DFT results

When Mn2AlB2 (Cmmm) is measured, the band gap is 0 eV (metallic, no gap). Within DFT-r2SCAN, manganese aluminum boride MAB phase (NM calculation) is found to have a computed band gap of 0.00 eV.